Simulation summary

Formula, Symmetry, Case, Theory, Remark, Result, experiment
non-crystalline In–Ga–Zn oxide with [In]:[Ga]:[Zn] = 5:1:3, -, "In atom (bonded to 6 O; 3.72 Å from the defect) at an O vacancy holding two H (charge 0; as two H on metals; the missing O was bonded to 3 In and 1 Zn; nearest metals In at 1.9 Å, In at 2.5 Å, In at 2.5 Å, Zn at 2.6 Å and In at 3.6 Å)", HSE06 on r2SCAN geometries, "such values missed their lab check, which had only other elements; a learned potential made the glass", ¹¹⁵In nuclear quadrupole coupling constant (C_Q) -59 MHz, -
clean m-HfO2(-111), -, "surface Hf atom (bonded to 6 O, and to C of the adsorbate; 0.9 Å below the adsorbate-free surface's top heavy atom) beside intact adsorbed ZnEt2, surface coverage 0.76 nm⁻²", HSE06 ΔSCF on r2SCAN+rVV10 geometries, "its lab check passed, but had no case like this; less sure for a transition metal in a compound", Hf 4f7/2 binding energy shift relative to the substrate peak 0.04 eV, -
bare Ru(0001), -, "reaction SiH3(NiPr2) → SiH2(NiPr2)* + H* (SiH3(NiPr2) = (diisopropylamino)silane) at a full inhibitor layer of (dimethylamino)trimethylsilane (bound by SiMe3(NMe2) → SiC5H14N* + ½ H2; 1.9 per nm²), less one molecule per cell,, 1.57 nm² cell, gas at 10 Pa", transition-state theory on rev-vdW-DF2//r2SCAN+rVV10, not checked against measurements; an upper limit; with estimated vibrations, "log10(r_net / s⁻¹) per site at 150 °C, competing reactions neglected 4.3; log10(r_net / s⁻¹) per site at 250 °C, competing reactions neglected 4.3; log10(r_net / s⁻¹) per site at 350 °C, competing reactions neglected 4.3", -
nitrogen incorporated in place of oxygen in an amorphous In-Ga-O network (In-to-Ga ratio of 1 to 2), -, "at an O site with original Ga–O bond lengths of 1.88, 1.94, 2.03 and 2.07 Å", HSE06 (relaxed in HSE06), "a learned potential made the glass; not checked against measurements, and a related check on crystals missed; one site in one model", U_eff -0.49 eV, -
non-crystalline In–Ga–Zn oxide with [In]:[Ga]:[Zn] = 10:1:1, -, "Ga atom (bonded to 5 O; 2.38 Å from the defect) at interstitial H (charge -1; as a hydroxyl; nearest metals Zn at 2.3 Å, Ga at 2.4 Å, In at 2.6 Å, In at 2.6 Å and In at 2.9 Å)", HSE06 on r2SCAN geometries, "such values missed their lab check; a learned potential made the glass; it may ionize in a larger cell; metals trap two of the electrons, and in HSE06 such forms are almost never as stable as charge +1; includes a lasting rearrangement of the glass", ⁷¹Ga quadrupolar coupling constant C_Q -8.9 MHz, -
self-trapped holes (a peroxide at charge +2) in amorphous InGaZnO4 (cooled at 3 K/ps), -, "on atoms within a few Å of an O site at the top of the valence band, originally bonded to Ga at 1.86 Å, Zn at 1.88 Å, In at 2.10 Å, Zn at 2.15 Å, Fermi level at the conduction band minimum, against the perfect film", HISS, "a learned potential made the glass; not checked against measurements, and a related check on crystals missed; a single hole may be bound too weakly; one site in one model", formation energy of the defect in the +1 charge state 2.81 eV, -
t-zirconium(IV) oxide, -, Ag_Zr defect, DD-RSH-CAM, less sure for a partly filled d or f shell, transition level ε(0/+1) measured from the VBM 1.51 eV; transition level ε(0/+1) measured down from the CBM 5.16 eV; transition level ε(-3/-2) measured from the VBM 2.74 eV; transition level ε(-3/-2) measured down from the CBM 3.92 eV, -
CCHC on the (111) surface of rhodium precovered with 7.9 oxygen atoms per nm², -, lateral cell area: 1.01 nm², RPBE//rev-vdW-DF2, "the same calculation in rev-vdW-DF2 missed its lab check on clean surfaces; the layer rearranges into a higher form than its reference, and a lower one may exist; the search may have missed a lower arrangement of the layer", ΔEf [CH4(g)/H2(g) reference] 6.78 eV; change in adsorption energy relative to the clean surface (positive = weaker binding) 1.89 eV, -
gaseous SiCl(NMe2), -, name: chloro(dimethylamido)silicon, ωB97X-D3(BJ), -, Si–Cl distance 2.105 Å; Si–N distance 1.704 Å; Cl–Si–N interatomic angle 102 °, -
Au(111)/wz-Al0.67Sc0.33N(0001)/Au(111) heterostructure under short-circuit conditions, -, "8 cation layers thick, ordered alloy with zigzag minority-cation chains, fcc Au strained to match the film, abrupt interfaces, single domain, layers numbered from the interface the polarization points away from", r2SCAN+rVV10, not checked against measurements; an electrode reconstructed, DOS at the Fermi level in cation layer 7 0.0063 per eV per cation; DOS at the Fermi level in cation layer 8 0.035 per eV per cation, -
α-In2Se3-type In2S3 monolayer, -, "at +1% biaxial strain, in a form with sixfold metals and the middle anion centred (AbCaB), on the polar form's lattice", r2SCAN+rVV10, not checked against measurements, E − E_polar 58.59 meV per 5-atom cell, -
exit-channel complex of the gas-phase InF3 + Si2H6 → In(SiH3)F2 + SiH3F silylation, -, multiplicity = 1, PBE0-D3(BJ)//ωB97X-D3(BJ), not checked against measurements, relative enthalpy at 298 K (vs. separated reactants) -182.6 kJ/mol, -
α-cristobalite SiO2(101) with 4.9 OCH3 per nm², -, -, HSE06//r2SCAN+rVV10, "a thin slab's edges, which may be those of its other face", VBM vs. vacuum -7.56 eV, -
non-crystalline In–Ga–Zn oxide with [In]:[Ga]:[Zn] = 2:1:3, -, "In atom (bonded to 6 O at 2.10 to 2.30 Å), non-defective cell, melt-quench realization 1", r2SCAN with semicore states, "such values missed their lab check, which had only other elements; a learned potential made the glass", ¹¹⁵In nuclear quadrupole coupling constant (C_Q) -229 MHz, -
gaseous InBr, -, name: indium monobromide, binary-encounter-Bethe (BEB) theory on Hartree-Fock orbitals with an ωB97M-V threshold, not checked against measurements, "k_ion (Maxwellian electrons, kBT = 2 eV) 4.8e-16 m³/s; k_ion (Maxwellian electrons, kBT = 3 eV) 3.3e-15 m³/s; k_ion (Maxwellian electrons, kBT = 5 eV) 1.8e-14 m³/s; k_ion (Maxwellian electrons, kBT = 10 eV) 7.6e-14 m³/s", -
RP-phase Sr4Ti3O10, -, "(001) film clamped to the lattice of SrRuO3, space group I4/mmm, the ideal Ruddlesden-Popper cell's axes a ≤ b", r2SCAN+rVV10, this method missed its lab check; functionals disagree on whether it's polar; r2SCAN+rVV10 missed a lab check of how strain shifts anatase's soft mode, soft-mode frequency (E ∥ a) 42 1/cm; soft-mode wavenumber along b 42 1/cm; soft TO mode frequency for E ∥ c 181 1/cm; proportion of the ionic dielectric response along a arising from the soft phonon 0.49; fraction of the b-axis ionic permittivity due to the soft mode 0.49; fractional soft-mode contribution to ε_ion along c 0.29, -
a-Ga-Zn-O (cation ratio Ga:Zn = 5:1), -, "Ga atom (bonded to 5 O; 3.04 Å from the defect) at an O vacancy holding one H (charge -1; as H on metal; the missing O was bonded to 3 Ga; nearest metals Ga at 1.3 Å, Ga at 2.0 Å, Ga at 2.4 Å, Ga at 3.0 Å and Ga at 3.5 Å)", r2SCAN, "such values missed their lab check; a learned potential made the glass; metals trap two of the electrons, and in HSE06 such forms are almost never as stable as charge +1", ⁷¹Ga quadrupolar coupling constant C_Q -22.3 MHz; quadrupole asymmetry parameter η 0.63, -
rutile-based superlattice of TiO2 and SnO2 layered parallel to the (110) plane, -, "alternating blocks of 2 and 2 cation planes, no applied stress, P-1, directions indexed on the ideal rutile cell, taking a ≤ b", PBEsol, not checked against measurements, unit-cell dimension a 4.706 Å; unit-cell dimension b 4.713 Å; c-axis length 3.085 Å; volume per formula unit 34.20 Å3; largest cell-angle deviation Δθ_max from 90° 1.1 °, -
cubic HgSr, Pm-3m, r2SCAN lattice parameters and atomic positions, LAK + Boltzmann transport with a constant mean free path, the same calculation in r2SCAN missed its lab check, nH(295 K) from the magnitude of the mean Hall coefficient 13.7 ×10²² cm⁻³; Hall mobility μH at 295 K per nanometer of mean free path 0.335 cm² V⁻¹ s⁻¹, -
trigonal tantalum heminitride, P-31m, "neutral V_Ta defect, Δμi ≤ 0 and vacancy E_f ≥ 0 as the only bounds on the rich limits, no limits from other compounds", PBEsol on r2SCAN geometries, not checked against measurements, formation energy under Ta-rich conditions 2.77 eV; formation energy under N-rich conditions 1.18 eV, -
S-phase MgCuAl2, -, a < c < b, r2SCAN, -, unit cell dimension a 3.980 Å; unit cell dimension b 9.226 Å; c-axis length 7.068 Å, "a = 4.012, b = 9.265, c = 7.124 Å (diffraction, on the paper's own axes)"
gas-phase ligand exchange WH2Cp2 + Zn(C2H5)2 → WH(C2H5)Cp2 + ZnH(C2H5), -, -, transition-state theory with Eckart tunneling on ωB97M-V//ωB97X-D3(BJ), "not checked against measurements; part of the path wasn't followed, so the barrier may be higher", common logarithm of the high-pressure limiting rate coefficient in cm³ molecule⁻¹ s⁻¹ at 100 °C -34.1; common logarithm of the high-pressure limiting rate coefficient in cm³ molecule⁻¹ s⁻¹ at 200 °C -30.3; common logarithm of the high-pressure limiting rate coefficient in cm³ molecule⁻¹ s⁻¹ at 300 °C -27.8; common logarithm of the high-pressure limiting rate coefficient in cm³ molecule⁻¹ s⁻¹ at 400 °C -26.0, -
orthorhombic Rh2Si (1 1 1) surface, Pnma, "outer planes as cut: Rh/Rh/Rh/Rh at depths of 0.0/0.1/0.3/0.5 Å, axes: 5.5 × 3.9 × 7.4 Å", RPBE//rev-vdW-DF2, not checked against measurements, workfunction 4.14 eV, -
amorphous Al2O3 with 7.2 OH per nm², -, "reaction O-H* + MoOF4 → O-MoOF3* + HF at a full inhibitor layer of aniline (bound by aniline + OH* → C6H6N* + H2O; 4.5 per nm²), less one molecule per cell,, 1.11 nm² cell", r2SCAN+rVV10, one patch of a glass that a learned potential made; the slab has a lower form, reacting H-F distance at the transition state 1.13 Å; reacting Mo-O distance at the transition state 2.38 Å; reacting O-H distance at the transition state 1.26 Å; reacting Mo-F distance at the transition state 2.18 Å, -
Co replacing Si at the coincidence-lattice interface between Si-terminated CoSi2(111) and Ta-terminated TaN(0001) in the WC structure, -, "0.86 nm² per antisite atom, 7:12 surface unit cells, rotation angle 10.9°, misfit strains of -2.2% and -2.2% taken up by TaN", r2SCAN, "this method missed its lab check; an idealized interface, with no sites tried inside the TaN; the conductor would break within itself first", Rice–Wang change in the work of separation per antisite atom on the CoSi2 fracture surface (negative if embrittling) -0.60 eV; ΔW_sep per area (antisite on the CoSi2 fracture surface) -0.11 J m⁻², -
clean (100)-oriented TiN surface, -, "reaction [C2H3O2]* + Mo(PhEt)2 → [C2H3O2]Mo(PhEt)* + PhEt (Mo(PhEt)2 = bis(ethylbenzene)molybdenum) at a full inhibitor layer of acetic acid (bound by AcOH → C2H3O2* + ½ H2; 5.6 per nm²), lateral cell area 1.78 nm², under 10 Pa of gas", transition-state theory on rev-vdW-DF2//r2SCAN+rVV10, not checked against measurements; a spectator ligand has slipped on or left its metal; an unconfirmed saddle; with estimated vibrations, "log10(r_net / s⁻¹) per site at 150 °C, competing reactions neglected -40.8; log10(r_net / s⁻¹) per site at 250 °C, competing reactions neglected -33.4; log10(r_net / s⁻¹) per site at 350 °C, competing reactions neglected -28.3", -
bixbyite dysprosium sesquioxide, -, "Al_Dy defect, at the 8a Wyckoff position with 6 O nearest neighbours, average distance 2.28 Å", r2SCAN with HSE06 band edges + a polaron self-interaction correction, -, "zero-phonon transition energy for electron capture by the q = +1 defect 4.41 eV; lattice relaxation energy for electron capture by the +1 charge state 1.31 eV; average phonon energy for electron capture in charge state +1 56 meV; lower bound on the Huang–Rhys factor S for electron capture in charge state +1 23.5; classical barrier for electron capture by multiphonon emission at a center of charge +1 1.82 eV; PL FWHM (300 K, electron capture, initial charge +1) 0.72 eV", -
rutile-phase TiO2 containing 1 Be in place of Ti and 2 F in place of O per 16 formula units, -, "energetically most favorable arrangement found, stress-free (P1), referred to the ideal rutile cell with a ≤ b", PBEsol, not checked against measurements; the rutile cell is partly reconstructed; the rutile cell can't hold a distortion that may lower it, unit-cell dimension a 4.587 Å; unit-cell dimension b 4.635 Å; c-axis length 2.936 Å; volume per formula unit 31.21 Å3; largest cell-angle deviation Δθ_max from 90° 0.1 °, -
dissociation of adsorbed SiCl3F into SiCl3* and F* on Si-terminated C54 TiSi2(111), -, -, harmonic transition-state theory on RPBE//rev-vdW-DF2, DFT didn't follow the whole path, log10 of the reverse reaction rate per site in s⁻¹ at unit coverages and 300 °C 2.5; log10 of the reaction probability per incident gas molecule at 300 °C -14.9, -
polar Pca2₁ ZrO2 containing Sc on 6.25% of cation sites together with compensating O-site vacancies on 1.56% of O sites, -, "(111) thin film, in-plane biaxial strain -2%, one Zr30Sc2O63 quasirandom supercell, homogeneous ferroelectric switching with the path passing through the tetragonal polymorph", PBEsol, not checked against measurements, "energy of the switched state relative to the initial state, with the dopant sites unchanged 0.7 meV per formula unit; half the switched polarization along c 53.2 μC cm⁻²", -
gaseous SiH3(nBu), -, name: butylsilane, r2SCAN-D4//ωB97X-D3(BJ), not checked against measurements, first vertical ionization energy 10.00 eV; adiabatic ionization energy (AIE) 9.18 eV, -
3C-gallium monophosphide, -, "interstitial Na diffusion, path: the lowest for long-range travel, charge +1", HSE06, not checked against measurements, migration barrier 1.10 eV, -